crystal; symmetry; case; theory; remark; result; experimental value
In5AlN3As3; P3m1; -; TM; -; density of electronic states g(E) within roughly 0.4 eV on either side of the Fermi level 0.093 states/eV per atom; -
Ag2 Au1 Cu5 In6 Sn2; Fmm2; -; r2SCAN meta-GGA; doubtful; density of electronic states g(E) within roughly 0.4 eV on either side of the Fermi level 0.291 states/eV per atom; -
Ir1 Ni2 Pt1 Sc2; C2/c; -; vdW-DF-C09; -; density of electronic states g(E) within roughly 0.4 eV on either side of the Fermi level 0.866 states/eV per atom; -
Y7LuC3N; R3m; at 4.5 GPa; HSE06 hybrid DFT; -; density of electronic states g(E) within roughly 0.4 eV on either side of the Fermi level 0.462 states/eV per atom; -
Au4 V1; C2/m; under biaxial strain of +1% in the (100) plane; DFT (PBEsol); -; "density of electronic states g(E) within roughly 0.4 eV on either side of the Fermi level 0.768 states/eV per atom; highest spin magnetic moment among all atomic sites 2.046 Bohr magnetons; E_strain 1.762 meV/atom; half-trace of the in-plane stress tensor (compression negative) 1.609 GPa"; unstrained Au4 V1 (I4/m): ordered moment 1 μB (for V, pulsed-field magnetization)
C4 N5 S3; P1̄; -; r²SCAN+D3(BJ)-ATM; -; density of electronic states g(E) within roughly 0.4 eV on either side of the Fermi level 0.185 states/eV per atom; -
ZrMo2SnS8; P2/m; at 4 GPa; r²SCAN-L; -; density of electronic states g(E) within roughly 0.4 eV on either side of the Fermi level 0.335 states/eV per atom; -
ordered PtGe₁.₅Si₀.₅; Aem2; -; MS-B86bl; -; density of electronic states g(E) within roughly 0.4 eV on either side of the Fermi level 0.287 states/eV per atom; -